## ordered BeSe0.75S0.25 (P-43m, #215)
DFT (PBEsol) results
computed energy gap: 2.38 eV

## CuAu-ordered Ga2PAs (P-4m2), -2% biaxial strain in the (001) plane
DFT (PBEsol) results
computed energy gap: 0.91 eV
expt.: unstrained Ga2PAs (alloy, F-43m): band gap = 2.0 eV (300 K)

## zinc monoxide (ZnO), ε_biax = -0.5% in the (0001) plane
mBJ results
computed energy gap: 2.61 eV
expt.: unstrained ZnO (P63mc): band gap = 3.37 eV (300 K)

## rock-salt BaTe (Fm-3m)
DFT (PBEsol) results
computed energy gap: 1.42 eV

## B1 calcium monoselenide
HSE06 hybrid DFT results
computed energy gap: 3.02 eV
expt.: band gap = 3.85 eV (NaCl structure, 2 K, indirect, X-Gamma)

## C1 N1 Ru1 Ti1 (P3m1, #156), cell parameters taken from TiNbCN
DFT (PBE) results
computed energy gap: 0.00 eV

## calcium carbodiimide (CaCN2) (R-3m, #166), uniaxially strained by +1.5% along [0001]
DFT (PBEsol) results
computed energy gap: 3.62 eV

## 3C-SiC (F-43m), at 10 GPa
HSE06@PBE results
computed energy gap: 2.26 eV
expt.: SiC (3C, F-43m) at ambient pressure: band gap = 2.4 eV (300 K)